Relaxed structures from a DFT study of K on Si's site in HfSiO4 (I41/amd)

They can include metastable forms and reference structures, such as a clean host or a free molecule. Learned potentials proposed many of the starting structures, and made any amorphous part.

A periodic cell (Hf16KO64Si15, charge -3), relaxed in r2SCAN with forces of up to 0.14 eV/Å left:
96
Lattice="6.5812 -6.5812 5.9708 6.5812 6.5812 5.9708 -6.5812 -6.5812 5.9708" pbc="T T T"
O 1.201 -1.603 2.635
O -1.25 -1.585 2.687
Si 0 -1.624 3.719
Hf 3.072 1.642 3.743
O 3.289 -2.856 4.148
O 3.29 -0.436 4.148
O 0 -2.885 4.762
O 0.094 -0.496 4.879
Hf -0.024 -4.945 5.198
Si 3.306 -1.647 5.217
O -4.419 -5.085 5.536
O 2.05 -4.955 5.628
O -2.06 -4.948 5.647
O 4.504 -4.867 5.646
O 2.143 1.618 5.725
O 4.568 1.647 5.689
O 2.105 -1.685 6.309
O 4.518 -1.659 6.293
Hf 6.639 -1.685 6.569
Hf 6.584 5.075 6.648
Si -3.313 -4.952 6.705
Si 3.266 -4.948 6.68
O 7.068 -3.538 6.686
Hf 0.022 -1.649 6.694
Si 3.36 1.634 6.753
O 6.599 -6.198 6.867
O -0.04 -6.149 7.089
O -0.031 -3.732 7.094
O 6.638 0.445 7.114
O 6.621 2.87 7.13
O -3.343 -3.692 7.719
O -3.349 -6.159 7.781
O 3.304 -6.163 7.752
O 3.26 -3.751 7.784
O 3.349 0.402 7.813
O 3.331 2.852 7.828
Hf -3.335 -8.214 8.195
Hf 3.278 -8.248 8.192
Si -0.129 -4.942 8.185
K 5.771 -4.458 8.212
Hf 3.302 -1.661 8.196
Si 6.607 1.653 8.194
O -1.253 -8.137 8.529
O 1.201 -8.12 8.55
O 1.238 -1.752 8.589
O 5.396 -1.765 8.572
O -1.22 -1.703 8.558
O 7.832 -1.637 8.643
O -1.331 -4.927 9.248
O 1.073 -4.947 9.278
O 5.369 1.633 9.266
O 7.776 1.62 9.327
O 7.751 -4.946 9.508
Si -0.036 -8.144 9.599
Si -0.002 -1.705 9.636
Hf 3.12 -4.999 9.656
Si 6.595 -1.674 9.675
Hf 3.285 1.612 9.702
Hf 9.876 1.653 9.715
O 3.132 -7.085 10.029
O 3.281 -9.48 10.141
O 4.931 -5.22 10.141
O 3.268 -2.894 10.08
O 9.868 -2.857 10.096
O 3.348 -0.484 10.074
O 9.924 -0.421 10.139
O -0.105 -9.397 10.561
O -0.002 -0.457 10.624
O -0.01 -6.962 10.72
O -0.009 -2.894 10.738
O 6.544 -0.442 10.739
O 6.553 -2.863 10.784
Hf 0.082 -11.505 11.208
Si 3.292 -8.218 11.164
Hf -0.029 -4.914 11.211
Si 3.291 -1.692 11.164
Si 9.884 -1.657 11.181
Hf 6.602 -4.979 11.261
O 2.255 -4.955 11.586
O 4.532 -8.171 12.211
O 2.075 -1.659 12.228
O 8.657 -1.628 12.239
O 2.126 -8.088 12.264
O 4.49 -1.695 12.252
O 11.079 -1.692 12.273
O 4.862 -4.773 12.433
Hf 6.575 -1.669 12.646
Si 3.349 -4.905 12.805
O 6.759 -6.214 13.18
O 6.855 -3.647 13.182
O 3.185 -6.149 13.851
O 3.063 -3.693 13.859
Hf 3.277 -8.223 14.162
Si 6.578 -4.919 14.161
O 5.339 -4.92 15.215
O 7.811 -4.948 15.262

A periodic cell (Hf16KO64Si15, charge -1), relaxed in r2SCAN with forces of up to 0.35 eV/Å left:
96
Lattice="6.5812 -6.5812 5.9708 6.5812 6.5812 5.9708 -6.5812 -6.5812 5.9708" pbc="T T T"
O 1.237 -1.625 2.644
O -1.22 -1.545 2.657
Si 0.017 -1.605 3.706
Hf 3.163 1.64 3.742
O 3.308 -2.865 4.112
O 3.309 -0.431 4.138
O 0.008 -2.845 4.769
O -0.002 -0.423 4.834
Hf -0.012 -4.931 5.171
Si 3.308 -1.654 5.196
O -4.432 -4.974 5.564
O -2.059 -4.922 5.645
O 2.046 -4.946 5.612
O 4.495 -4.903 5.63
O 4.569 1.643 5.66
O 2.208 1.683 5.782
O 2.089 -1.656 6.271
O 4.502 -1.653 6.293
Hf 6.612 -1.72 6.609
Hf 6.602 5.048 6.631
Si -3.303 -4.944 6.712
Si 3.26 -4.935 6.656
Hf 0.005 -1.647 6.688
O 6.808 -3.605 6.849
Si 3.436 1.656 6.794
O 6.639 -6.221 6.891
O -0.047 -6.151 7.071
O -0.039 -3.724 7.078
O 6.61 0.441 7.118
O 6.604 2.871 7.118
O -3.315 -6.17 7.765
O 3.292 -6.12 7.779
O -3.346 -3.72 7.769
O 3.259 -3.745 7.776
O 3.39 0.425 7.832
O 3.403 2.877 7.843
Si -0.165 -4.94 8.14
Hf -3.305 -8.212 8.173
Hf 3.309 -8.237 8.189
Hf 3.298 -1.624 8.181
Si 6.611 1.658 8.189
K 5.69 -4.781 8.436
O -1.225 -8.156 8.531
O 1.225 -8.153 8.561
O 5.367 -1.789 8.625
O -1.22 -1.682 8.56
O 1.226 -1.735 8.553
O 7.822 -1.633 8.608
O -1.328 -4.931 9.235
O 1.047 -4.944 9.24
O 5.397 1.65 9.286
O 7.819 1.668 9.279
Si -0.014 -8.167 9.618
O 7.803 -4.981 9.557
Hf 2.958 -4.929 9.574
Si 0.006 -1.693 9.63
Si 6.61 -1.678 9.673
Hf 9.908 1.639 9.7
Hf 3.313 1.653 9.732
O 3.174 -2.865 10.039
O 3.305 -9.402 10.098
O 3.26 -6.963 10.071
O 9.878 -2.861 10.105
O 3.321 -0.448 10.086
O 9.898 -0.425 10.123
O -0.048 -9.408 10.614
O 0.038 -0.452 10.631
O -0.001 -6.96 10.711
O 4.787 -4.766 10.662
O -0.005 -2.901 10.714
O 6.572 -0.436 10.732
O 6.664 -2.862 10.791
Si 3.282 -1.675 11.148
Si 3.306 -8.177 11.164
Hf -0.057 -4.923 11.213
Si 9.885 -1.65 11.181
Hf 0.069 -11.508 11.282
Hf 6.853 -4.958 11.306
O 2.129 -4.915 11.547
O 4.63 -5.392 11.98
O 4.516 -8.217 12.243
O 2.102 -8.14 12.234
O 2.097 -1.673 12.244
O 4.517 -1.717 12.197
O 11.086 -1.659 12.267
O 8.671 -1.641 12.262
Hf 6.583 -1.65 12.639
Si 3.195 -4.983 12.751
O 6.618 -3.72 13.129
O 6.773 -6.187 13.173
O 3.279 -3.721 13.732
O 3.18 -6.172 13.821
Hf 3.275 -8.261 14.164
Si 6.629 -4.942 14.218
O 5.35 -4.973 15.201
O 7.862 -4.888 15.256

A periodic cell (Hf16KO64Si15, charge +1), relaxed in r2SCAN with forces of up to 0.24 eV/Å left:
96
Lattice="6.5812 -6.5812 5.9708 6.5812 6.5812 5.9708 -6.5812 -6.5812 5.9708" pbc="T T T"
O -1.233 -1.623 2.65
O 1.22 -1.561 2.686
Hf 3.593 1.617 3.592
Si -0.025 -1.615 3.727
O 3.408 -0.433 4.108
O 3.332 -2.861 4.182
O 1.702 1.505 4.471
O -0.016 -2.862 4.789
O -0.074 -0.46 4.86
Hf 0.004 -4.936 5.225
Si 3.325 -1.614 5.223
O -4.524 -4.957 5.608
O -2.068 -4.965 5.64
O 4.48 -5.009 5.59
O 4.446 1.627 5.578
O 2.077 -4.953 5.659
O 6.451 -3.238 5.983
O 2.077 -1.609 6.263
O 4.505 -1.53 6.339
Si -3.303 -4.965 6.662
Si 3.324 -4.963 6.721
Hf -0.011 -1.678 6.663
Si 3.339 1.656 6.747
Hf 6.566 5.053 6.688
O 6.547 -6.165 6.885
Hf 6.554 -1.345 6.857
O 0.055 -6.194 7.11
O 0.044 -3.76 7.096
O 6.558 2.956 7.143
O 6.52 0.591 7.162
O 3.316 -6.172 7.797
O -3.335 -6.139 7.798
O -3.335 -3.761 7.779
O 3.377 -3.717 7.761
O 3.308 0.421 7.774
O 3.306 2.861 7.809
Hf -3.314 -8.256 8.224
Hf 3.312 -8.207 8.207
Si 0.161 -4.976 8.162
K 7.224 -4.299 8.211
Hf 3.263 -1.672 8.193
Si 6.544 1.804 8.257
O 1.218 -1.746 8.549
O -1.222 -8.208 8.643
O 1.217 -8.215 8.612
O -1.231 -1.768 8.558
O 5.38 -1.691 8.619
O 7.76 -1.692 8.638
O -1.054 -5.002 9.254
O 1.312 -4.964 9.277
O 5.326 1.697 9.308
O 7.759 1.688 9.323
O 5.353 -4.974 9.534
Si -0.002 -1.798 9.605
Si 0.011 -8.182 9.673
Hf 3.409 -4.952 9.726
Hf 3.254 1.639 9.695
Si 6.556 -1.661 9.755
Hf 9.843 1.629 9.759
O 3.248 -9.458 10.131
O 3.254 -7.024 10.133
O 3.286 -2.869 10.118
O 9.911 -2.909 10.081
O 9.847 -0.482 10.105
O 3.291 -0.446 10.098
O 0.254 -9.632 10.535
O -0.004 -0.582 10.639
O -0.013 -2.96 10.714
O -0.014 -7.075 10.842
O 6.564 -2.881 10.81
O 6.554 -0.426 10.777
Hf -0.041 -11.805 11.108
Si 3.239 -8.236 11.205
Hf 0.04 -4.896 11.193
Si 3.284 -1.654 11.195
Si 9.865 -1.7 11.184
Hf 6.298 -4.978 11.28
O 1.979 -4.948 11.675
O 4.356 -4.947 11.75
O 8.473 -4.665 11.854
O 4.456 -8.254 12.284
O 2.031 -8.189 12.309
O 2.069 -1.654 12.273
O 8.643 -1.69 12.257
O 11.078 -1.685 12.256
O 4.493 -1.647 12.291
Hf 6.579 -1.683 12.694
Si 3.14 -4.941 12.784
O 6.483 -6.209 13.108
O 6.443 -3.723 13.182
O 3.166 -6.169 13.831
O 3.193 -3.722 13.842
Hf 3.308 -8.213 14.183
Si 6.526 -4.995 14.18
O 7.796 -5.073 15.18
O 5.31 -5.045 15.249

A periodic cell (Hf16KO64Si15, charge +1, atomic moments summing to 1.7 μB), relaxed in r2SCAN with forces of up to 0.44 eV/Å left:
96
Lattice="6.5812 -6.5812 5.9708 6.5812 6.5812 5.9708 -6.5812 -6.5812 5.9708" pbc="T T T"
O -1.219 -1.626 2.608
O 1.209 -1.593 2.661
Hf 3.62 1.604 3.602
Si -0.028 -1.626 3.719
O 3.409 -0.455 4.069
O 3.297 -2.879 4.153
O 1.781 1.428 4.634
O -0.03 -2.873 4.773
O -0.086 -0.46 4.843
Hf -0.003 -4.939 5.201
Si 3.3 -1.63 5.193
O -2.084 -4.973 5.613
O 4.461 -5.047 5.569
O 2.065 -4.947 5.644
O 4.457 1.612 5.579
O -4.561 -4.945 5.655
O 2.063 -1.603 6.248
O 4.49 -1.554 6.285
Si -3.295 -4.954 6.662
Si 3.309 -4.955 6.707
O 6.289 -3.553 6.663
Hf -0.011 -1.655 6.676
Hf 6.55 -1.527 6.695
Hf 6.551 4.888 6.68
Si 3.364 1.674 6.764
O 6.58 -6.185 6.959
O 0.051 -6.16 7.092
O 0.038 -3.73 7.093
O 6.549 0.474 7.135
O 6.542 2.868 7.13
O 3.349 -3.712 7.745
O 3.33 -6.167 7.78
O -3.35 -6.134 7.793
O -3.254 -3.751 7.773
O 3.287 0.431 7.776
O 3.368 2.874 7.828
Hf -3.304 -8.264 8.202
Hf 3.289 -8.204 8.208
Si 0.174 -4.945 8.152
Hf 3.285 -1.664 8.18
Si 6.543 1.673 8.226
K 7.452 -4.452 8.411
O -1.225 -8.163 8.58
O 1.213 -8.214 8.593
O -1.226 -1.681 8.605
O 1.217 -1.683 8.572
O 7.763 -1.75 8.596
O 5.353 -1.633 8.601
O -1.036 -4.962 9.254
O 1.331 -4.939 9.261
O 5.329 1.637 9.288
O 7.758 1.648 9.299
O 5.383 -4.984 9.493
Si -0.012 -8.199 9.654
Hf 3.439 -4.945 9.703
Si 0.011 -1.683 9.657
Si 6.552 -1.664 9.697
Hf 3.262 1.639 9.694
Hf 9.824 1.615 9.731
O 3.27 -9.461 10.127
O 3.274 -7.024 10.115
O 3.29 -2.864 10.101
O 9.886 -2.93 10.078
O 9.821 -0.493 10.092
O 3.253 -0.428 10.1
O -0.014 -9.483 10.644
O -0.006 -2.895 10.748
O 0.036 -0.469 10.726
O 0.003 -7.006 10.767
O 6.573 -2.885 10.771
O 6.575 -0.44 10.758
Hf -0.078 -11.561 11.096
Si 3.266 -8.235 11.193
Hf 0.056 -4.93 11.182
Si 9.853 -1.709 11.17
Si 3.266 -1.649 11.176
Hf 6.308 -4.959 11.263
O 1.994 -4.935 11.647
O 4.368 -4.96 11.727
O 8.511 -4.559 11.92
O 11.082 -1.689 12.231
O 2.043 -8.237 12.268
O 4.473 -8.235 12.288
O 2.051 -1.657 12.266
O 8.651 -1.681 12.264
O 4.478 -1.633 12.264
Hf 6.57 -1.657 12.663
Si 3.15 -4.947 12.761
O 6.527 -6.164 13.107
O 6.401 -3.695 13.15
O 3.175 -6.174 13.807
O 3.198 -3.728 13.815
Hf 3.292 -8.218 14.17
Si 6.527 -4.941 14.172
O 5.309 -5.005 15.242
O 7.778 -4.934 15.209

A periodic cell (Hf16KO64Si15, charge +3), relaxed in r2SCAN with forces of up to 0.21 eV/Å left:
96
Lattice="6.5812 -6.5812 5.9708 6.5812 6.5812 5.9708 -6.5812 -6.5812 5.9708" pbc="T T T"
O -1.209 -1.584 2.578
O 1.179 -1.508 2.591
Hf 3.671 1.606 3.611
Si -0.023 -1.574 3.704
O 3.253 -2.859 4.109
O 3.347 -0.423 4.105
O 1.83 1.735 4.679
O -0.005 -2.818 4.751
O -0.052 -0.354 4.78
Hf 0.018 -4.921 5.164
Si 3.268 -1.639 5.194
O 4.451 -5.085 5.523
O -2.083 -4.977 5.566
O 2.06 -4.931 5.592
O 4.5 1.638 5.585
O -4.608 -4.937 5.749
O 1.981 1.178 6.01
O 2.053 -1.631 6.282
O 4.487 -1.623 6.268
Si -3.26 -4.954 6.655
Si 3.289 -4.977 6.666
Hf -0.01 -1.647 6.707
Hf 6.525 -1.602 6.701
Hf 6.566 4.767 6.71
Si 3.427 1.582 6.784
O 6.107 -3.89 6.934
O 0.056 -6.149 7.067
O 0.031 -3.705 7.081
O 6.576 0.409 7.1
O 6.582 2.808 7.099
O 3.276 -3.743 7.732
O 3.227 -6.185 7.758
O -3.288 -6.132 7.794
O 5.609 -5.094 7.775
O -3.131 -3.751 7.757
O 3.333 2.84 7.768
O 3.423 0.395 7.857
Si 0.147 -4.932 8.117
Hf -3.282 -8.26 8.191
Hf 3.271 -8.237 8.172
Hf 3.271 -1.69 8.197
Si 6.576 1.603 8.2
K 7.734 -4.396 8.479
O -1.21 -8.215 8.592
O 1.212 -8.231 8.586
O 7.761 -1.785 8.579
O 5.348 -1.651 8.582
O -1.204 -1.614 8.642
O 1.208 -1.586 8.635
O 5.371 -4.813 9.135
O 1.294 -4.919 9.248
O -1.01 -4.971 9.26
O 7.792 1.628 9.254
O 5.368 1.65 9.264
Hf 3.266 -4.949 9.636
Si 0.005 -8.211 9.67
Si 6.545 -1.676 9.682
Si 0.005 -1.603 9.732
Hf 3.308 1.618 9.693
Hf 9.837 1.619 9.686
O 9.968 -2.896 10.039
O 3.28 -9.466 10.093
O 3.287 -7.023 10.094
O 3.274 -2.874 10.086
O 9.812 -0.473 10.058
O 3.255 -0.432 10.133
O 6.509 -2.91 10.746
O 6.585 -0.448 10.739
O 0.004 -9.418 10.774
O 0.009 -7.001 10.759
O 0.013 -2.873 10.764
O -0.004 -0.422 10.907
Hf -0.074 -11.464 11.044
Si 9.878 -1.692 11.142
Si 3.274 -8.247 11.175
Hf 0.083 -4.956 11.165
Si 3.274 -1.665 11.183
Hf 6.443 -4.949 11.369
O 4.445 -4.922 11.523
O 2.06 -4.95 11.588
O 8.653 -1.737 12.217
O 11.092 -1.662 12.234
O 2.056 -8.276 12.266
O 4.499 -8.227 12.257
O 2.058 -1.68 12.274
O 4.495 -1.655 12.264
Hf 6.583 -1.63 12.644
Si 3.266 -4.94 12.665
O 6.41 -6.16 13.136
O 6.584 -3.729 13.093
O 3.293 -6.157 13.732
O 3.281 -3.728 13.735
Hf 3.326 -8.209 14.154
Si 6.567 -4.934 14.178
O 7.794 -4.962 15.234
O 5.353 -4.876 15.24

A periodic cell (Hf16KO64Si15, charge -2, atomic moments summing to 0.9 μB), relaxed in r2SCAN with forces of up to 0.14 eV/Å left:
96
Lattice="6.5812 -6.5812 5.9708 6.5812 6.5812 5.9708 -6.5812 -6.5812 5.9708" pbc="T T T"
O 1.214 -1.617 2.639
O -1.24 -1.564 2.689
Si 0.011 -1.619 3.722
Hf 3.107 1.643 3.749
O 3.293 -2.86 4.139
O 3.293 -0.434 4.152
O 0.003 -2.877 4.768
O 0.091 -0.482 4.88
Hf -0.012 -4.942 5.19
Si 3.305 -1.652 5.215
O -4.414 -5.053 5.547
O 2.053 -4.956 5.628
O 4.507 -4.876 5.649
O -2.055 -4.943 5.65
O 4.557 1.645 5.68
O 2.157 1.637 5.756
O 2.103 -1.677 6.307
O 4.514 -1.665 6.295
Hf 6.631 -1.685 6.581
Si -3.304 -4.948 6.714
Si 3.267 -4.944 6.68
O 7.016 -3.553 6.73
Hf 0.016 -1.652 6.692
Hf 6.589 5.067 6.65
Si 3.381 1.64 6.776
O 6.619 -6.202 6.879
O -0.045 -6.151 7.084
O -0.038 -3.73 7.089
O 6.619 0.44 7.12
O 6.607 2.87 7.129
O -3.337 -3.7 7.741
O -3.337 -6.159 7.785
O 3.302 -6.143 7.779
O 3.252 -3.753 7.796
O 3.365 0.406 7.825
O 3.352 2.86 7.839
Hf -3.325 -8.207 8.194
Hf 3.292 -8.244 8.197
Si -0.146 -4.942 8.168
K 5.762 -4.511 8.248
Hf 3.304 -1.652 8.194
Si 6.609 1.654 8.194
O -1.245 -8.141 8.534
O 1.206 -8.14 8.55
O 5.389 -1.778 8.588
O -1.219 -1.7 8.559
O 1.236 -1.74 8.583
O 7.83 -1.635 8.636
O -1.327 -4.93 9.251
O 1.067 -4.947 9.253
O 5.384 1.637 9.279
O 7.796 1.635 9.307
O 7.768 -4.955 9.529
Si -0.028 -8.156 9.606
Hf 3.041 -4.973 9.643
Si -0.002 -1.701 9.637
Si 6.599 -1.676 9.677
Hf 3.315 1.621 9.721
Hf 9.89 1.649 9.709
O 3.293 -9.455 10.13
O 3.146 -7.045 10.053
O 3.253 -2.909 10.094
O 9.872 -2.858 10.104
O 3.344 -0.487 10.081
O 9.916 -0.421 10.13
O 4.954 -5.184 10.172
O -0.078 -9.409 10.573
O 0.006 -0.453 10.628
O -0.008 -6.966 10.719
O -0.008 -2.897 10.731
O 6.554 -0.441 10.74
O 6.576 -2.865 10.791
Hf 0.087 -11.512 11.235
Si 3.293 -8.207 11.168
Hf -0.055 -4.917 11.212
Si 3.291 -1.693 11.169
Si 9.884 -1.651 11.182
Hf 6.71 -4.965 11.274
O 2.152 -4.954 11.573
O 4.722 -4.828 12.125
O 4.528 -8.172 12.22
O 2.081 -1.666 12.238
O 4.499 -1.696 12.247
O 8.66 -1.636 12.248
O 2.119 -8.11 12.262
O 11.079 -1.672 12.277
Hf 6.574 -1.657 12.647
Si 3.262 -4.925 12.764
O 6.714 -6.189 13.171
O 6.735 -3.685 13.168
O 3.198 -6.151 13.82
O 3.143 -3.704 13.82
Hf 3.277 -8.233 14.164
Si 6.621 -4.934 14.204
O 5.342 -4.935 15.196
O 7.846 -4.941 15.268

A periodic cell (Hf16KO64Si15, atomic moments summing to 0.9 μB), relaxed in r2SCAN with forces of up to 0.31 eV/Å left:
96
Lattice="6.5812 -6.5812 5.9708 6.5812 6.5812 5.9708 -6.5812 -6.5812 5.9708" pbc="T T T"
O 1.233 -1.621 2.644
O -1.219 -1.546 2.656
Si 0.015 -1.604 3.71
Hf 3.151 1.638 3.741
O 3.312 -2.868 4.125
O 3.307 -0.432 4.142
O 0.005 -2.845 4.775
O 0.004 -0.428 4.837
Hf -0.015 -4.929 5.189
Si 3.312 -1.652 5.204
O -4.45 -5.002 5.556
O 2.048 -4.955 5.618
O -2.07 -4.925 5.648
O 4.504 -4.913 5.624
O 4.574 1.641 5.675
O 2.206 1.665 5.774
O 2.097 -1.66 6.282
O 4.518 -1.634 6.299
Si -3.32 -4.953 6.708
Si 3.268 -4.942 6.655
O 6.84 -3.523 6.676
Hf 0 -1.659 6.674
Hf 6.596 -1.516 6.691
Hf 6.596 5.063 6.656
Si 3.428 1.653 6.797
O 6.632 -6.183 6.882
O -0.064 -6.169 7.088
O -0.044 -3.738 7.083
O 6.612 0.497 7.143
O 6.602 2.905 7.117
O -3.314 -6.171 7.773
O 3.307 -6.121 7.786
O -3.38 -3.721 7.759
O 3.267 -3.745 7.773
O 3.394 0.422 7.837
O 3.388 2.875 7.847
Si -0.176 -4.953 8.147
Hf -3.305 -8.213 8.185
Hf 3.307 -8.239 8.198
Hf 3.279 -1.625 8.189
Si 6.609 1.724 8.214
K 5.731 -4.617 8.374
O -1.219 -8.199 8.582
O 1.219 -8.183 8.604
O 5.383 -1.768 8.61
O -1.229 -1.704 8.556
O 1.22 -1.746 8.553
O 7.794 -1.635 8.591
O 1.034 -4.968 9.249
O -1.334 -4.928 9.251
O 5.394 1.676 9.296
O 7.821 1.69 9.286
O 7.789 -4.969 9.535
Hf 2.955 -4.939 9.566
Si -0.004 -1.725 9.617
Si -0.009 -8.211 9.669
Si 6.605 -1.665 9.697
Hf 9.899 1.64 9.701
Hf 3.315 1.65 9.735
O 3.179 -2.869 10.048
O 3.289 -9.408 10.112
O 3.243 -6.97 10.073
O 9.863 -2.861 10.106
O 3.328 -0.457 10.088
O 9.882 -0.43 10.116
O 4.805 -4.803 10.591
O 0.02 -0.486 10.623
O -0.051 -9.487 10.665
O -0.005 -2.908 10.718
O 6.572 -0.424 10.74
O -0.008 -6.999 10.767
O 6.649 -2.859 10.796
Hf 0.05 -11.635 11.18
Si 3.286 -8.177 11.171
Hf -0.064 -4.893 11.198
Si 3.282 -1.678 11.16
Si 9.875 -1.65 11.186
Hf 6.85 -4.966 11.293
O 2.122 -4.917 11.548
O 4.641 -5.354 11.941
O 4.499 -8.217 12.249
O 2.079 -8.11 12.244
O 2.086 -1.664 12.246
O 4.514 -1.718 12.22
O 11.086 -1.653 12.263
O 8.665 -1.638 12.278
Si 3.204 -4.975 12.74
Hf 6.58 -1.66 12.662
O 6.624 -3.73 13.128
O 6.756 -6.205 13.155
O 3.285 -3.724 13.737
O 3.195 -6.168 13.809
Hf 3.281 -8.262 14.165
Si 6.628 -4.964 14.193
O 5.364 -5.003 15.203
O 7.852 -4.937 15.246

A periodic cell (Hf16KO64Si15, charge +2, atomic moments summing to 0.9 μB), relaxed in r2SCAN with forces of up to 0.64 eV/Å left:
96
Lattice="6.5812 -6.5812 5.9708 6.5812 6.5812 5.9708 -6.5812 -6.5812 5.9708" pbc="T T T"
O -1.223 -1.683 2.62
O 1.172 -1.528 2.596
Hf 3.641 1.626 3.596
Si -0.016 -1.613 3.722
O 3.257 -2.838 4.101
O 3.302 -0.403 4.097
O 1.811 1.785 4.678
O 0.014 -2.846 4.773
O -0.018 -0.402 4.817
Hf 0.021 -4.923 5.157
Si 3.257 -1.622 5.188
O 4.476 -5.056 5.575
O -2.066 -4.959 5.583
O 2.072 -4.896 5.603
O 4.479 1.654 5.576
O -4.558 -4.946 5.689
O 1.97 1.165 6.009
O 4.479 -1.593 6.243
O 2.057 -1.648 6.299
Hf 6.539 -1.706 6.603
Si 3.299 -4.966 6.683
Si -3.261 -4.94 6.653
Hf -0.006 -1.643 6.735
Hf 6.562 4.78 6.715
O 6.343 -3.667 6.777
Si 3.415 1.585 6.781
O 0.051 -6.13 7.046
O 0.025 -3.694 7.096
O 6.57 0.413 7.087
O 6.574 2.816 7.106
O 3.173 -6.177 7.76
O -3.314 -6.12 7.785
O 3.35 -3.756 7.774
O -3.174 -3.735 7.758
O 3.317 2.846 7.76
O 3.412 0.399 7.853
O 5.74 -5.815 8.134
Si 0.128 -4.927 8.12
Hf -3.294 -8.246 8.18
Hf 3.267 -8.234 8.169
Hf 3.296 -1.684 8.192
Si 6.574 1.588 8.192
O -1.228 -8.122 8.532
O 1.213 -8.149 8.505
K 7.634 -4.37 8.464
O 7.79 -1.772 8.593
O 5.348 -1.649 8.565
O -1.203 -1.587 8.653
O 1.212 -1.573 8.654
O 5.383 -5.169 9.272
O -1.04 -4.962 9.252
O 1.274 -4.906 9.251
O 5.364 1.643 9.265
O 7.793 1.625 9.258
Si 0.005 -8.121 9.58
Hf 3.234 -4.955 9.66
Si 6.545 -1.683 9.652
Hf 3.29 1.62 9.7
Hf 9.852 1.638 9.698
Si 0.004 -1.563 9.757
O 9.999 -2.877 10.033
O 3.268 -9.461 10.085
O 3.29 -7.023 10.089
O 3.282 -2.883 10.088
O 9.826 -0.45 10.073
O 3.266 -0.438 10.121
O 0.036 -9.369 10.576
O 0.013 -6.958 10.708
O 6.463 -2.939 10.701
O 6.589 -0.464 10.729
O -0.004 -2.853 10.775
O -0.008 -0.395 10.943
Hf -0.06 -11.33 11.12
Si 9.887 -1.68 11.139
Si 3.287 -8.245 11.169
Hf 0.059 -4.951 11.186
Si 3.267 -1.666 11.174
Hf 6.427 -4.98 11.381
O 4.431 -4.918 11.55
O 2.05 -4.937 11.589
O 8.645 -1.759 12.181
O 4.486 -1.654 12.247
O 2.076 -8.249 12.252
O 4.512 -8.234 12.253
O 2.054 -1.673 12.269
O 11.081 -1.641 12.259
Hf 6.574 -1.623 12.607
Si 3.247 -4.93 12.677
O 6.572 -3.715 13.094
O 6.4 -6.148 13.158
O 3.285 -6.144 13.742
O 3.264 -3.713 13.74
Hf 3.312 -8.188 14.147
Si 6.554 -4.912 14.203
O 7.807 -4.953 15.216
O 5.334 -4.853 15.253

A periodic cell (Hf16KO64Si15, charge -3), relaxed in r2SCAN with forces of up to 0.12 eV/Å left:
96
Lattice="6.5812 -6.5812 5.9708 6.5812 6.5812 5.9708 -6.5812 -6.5812 5.9708" pbc="T T T"
O -1.198 -1.608 2.631
O 1.256 -1.627 2.715
Si -0.007 -1.645 3.729
O 1.444 1.036 3.821
Hf 3.299 1.567 3.896
O 3.477 -0.511 4.11
O 3.32 -2.915 4.199
O -0.01 -2.907 4.773
O -0.188 -0.544 4.906
Hf -0.003 -4.947 5.222
Si 3.285 -1.658 5.221
O 4.4 -5.127 5.536
O -2.075 -4.934 5.647
O 2.036 -4.951 5.668
O -4.508 -4.857 5.67
O 4.548 1.622 5.695
O 2.119 1.831 5.855
O 2.027 -1.622 6.241
O 4.431 -1.468 6.332
Hf 6.509 -1.646 6.549
O 5.985 -3.5 6.627
Si -3.28 -4.96 6.735
Si 3.298 -4.949 6.712
Hf -0.031 -1.669 6.709
Hf 6.589 5.108 6.677
Si 3.365 1.689 6.815
O 6.604 -6.155 6.91
O -0.014 -6.156 7.108
O -0.015 -3.738 7.119
O 6.573 0.448 7.121
O 6.592 2.887 7.146
O 3.316 -3.686 7.726
O -3.27 -6.206 7.756
O 3.334 -6.141 7.81
O -3.313 -3.767 7.845
O 3.31 0.452 7.862
O 3.435 2.9 7.883
Hf -3.279 -8.233 8.209
Hf 3.333 -8.191 8.205
Si 0.022 -4.952 8.215
K 7.336 -4.195 8.207
Hf 3.29 -1.641 8.203
Si 6.572 1.661 8.198
O -1.187 -8.209 8.548
O 1.262 -8.094 8.532
O -1.236 -1.702 8.599
O 1.214 -1.695 8.578
O 7.757 -1.677 8.567
O 5.319 -1.627 8.655
O -1.192 -4.954 9.29
O 1.248 -4.931 9.267
O 5.368 1.621 9.304
O 7.786 1.625 9.294
O 5.371 -4.921 9.502
Si 0.049 -8.16 9.599
Hf 3.47 -4.934 9.733
Si -0.002 -1.685 9.657
Si 6.564 -1.643 9.677
Hf 9.856 1.608 9.705
Hf 3.269 1.66 9.737
O 3.3 -9.43 10.118
O 3.296 -7.015 10.141
O 3.272 -2.853 10.098
O 9.853 -2.888 10.112
O 9.817 -0.482 10.073
O 3.255 -0.419 10.149
O 0.181 -9.409 10.555
O -0.014 -6.977 10.719
O 0.007 -2.876 10.748
O 6.664 -2.87 10.742
O -0.009 -0.438 10.652
O 6.592 -0.437 10.765
Hf 6.609 -5.031 11.148
Hf -0.088 -11.496 11.238
Si 3.272 -8.234 11.203
Hf 0.043 -4.899 11.19
Si 3.284 -1.659 11.192
Si 9.871 -1.67 11.18
O 2.067 -4.933 11.634
O 4.504 -4.955 11.731
O 4.524 -1.685 12.234
O 11.091 -1.647 12.241
O 2.054 -8.254 12.27
O 4.46 -8.287 12.311
O 2.089 -1.674 12.284
O 8.675 -1.644 12.265
Hf 6.603 -1.673 12.646
Si 3.258 -4.944 12.726
O 6.593 -6.182 13.131
O 6.58 -3.695 13.128
O 3.237 -6.179 13.784
O 3.25 -3.73 13.806
Hf 3.271 -8.253 14.178
Si 6.592 -4.932 14.177
O 5.342 -4.936 15.221
O 7.829 -4.941 15.226
